First-principles data

formula	space group	system	lab value	functional	result
NiPt3Ca2Ge4	C222, orthorhombic	Pb_Ge defect (site 2 of 3), 1 in 12	-	r²SCAN	density of states within about 0.4 eV of the Fermi level 0.491 states/eV per atom
ZnMoO4	P2/c	Mg substituting for Zn, 1 in 8	undoped ZnMoO4 (P2/c): band gap 3.17 eV (powder, diffuse reflectance)	DD-RSH-CAM+SOC	calculated widest gap near the Fermi level 4.513 eV; calculated gap between filled and empty levels 4.513 eV